DFT results

Within PBEsol, Al3 N7 Sc3 Y1 (R3m) is found to have a volume per atom of 10 Å^3/atom.

When BaRuO3 (R-3m) is measured, the volume is 13.78 Å³/atom (diffraction). cubic perovskite BaRuO3 (Pm-3m) was studied in revTPSS (remark: doubtful), where its volume per atom equals 13 Å^3/atom.